VTaK₂O₆ (P4/mmm) by MACE-MPA-0 (machine-learned potential) -> mean atomic volume 12 Å³/atom
ordered Mg₀.₂₅Zn₀.₇₅O (P3m1), -1.2% (112̄0) biaxial strain by MACE-MPA-0 (machine-learned potential) -> mean atomic volume 12 Å³/atom
ordered SnS₀.₂₅Se₀.₇₅ (P4/mmm) by DFT-LDA -> mean atomic volume 25 Å³/atom
Ti₄CN₃ (Pmmm), at 9 gigapascals by DFT (PBEsol) -> mean atomic volume 9 Å³/atom
fluorite-type NiSi₂, +3% (110) biaxial strain by DFT (PBEsol) -> mean atomic volume 13 Å³/atom; vs experimental value: unstrained NiSi2 (Fm-3m): volume 13.17 Å³/atom (diffraction)
Pb₂SeSO₆ (Pm) by SCAN -> mean atomic volume 15 Å³/atom
Hg4SeSTe2 (P4/mmm) by PET-OMat-S (machine-learned potential) -> mean atomic volume 26 Å³/atom
Cs2SnI6 (Fm-3m) by DFT (PBE) -> mean atomic volume 49 Å³/atom; vs experimental value: volume 43.67 Å³/atom (293 K, diffraction)
Mo₃Fe₅ (Im3̄m), +2.4% (111) biaxial strain by EAM (force field) -> mean atomic volume 14 Å³/atom
GaInAsSb (Pmm2), +1.5% (001) biaxial strain by DFT (PBEsol) -> mean atomic volume 29 Å³/atom
PdPtSi₂ (Cc), +1% (010) biaxial strain by DFT (PBE) -> mean atomic volume 15 Å³/atom
GaInSSe (P3m1), +3.6% (0001) biaxial strain by r2SCAN+D4 -> mean atomic volume 27 Å³/atom
Ba₂SrF₆ (P3̄m1) by revPBE+D3(BJ) -> mean atomic volume 19 Å³/atom
antiperovskite InSc₃N (Pm3̄m), +1% (001) biaxial strain by DFT (PBEsol) -> mean atomic volume 18 Å³/atom; vs experimental value: unstrained InSc3N (Pm-3m): volume 17.60 Å³/atom (diffraction)
GeSiN₂O (Cm) by CHGNet 0.3.0+D3(BJ) (machine-learned potential) -> mean atomic volume 13 Å³/atom
AlIn₂PSb₂ (I4̄m2) by DFT (PBEsol) -> mean atomic volume 30 Å³/atom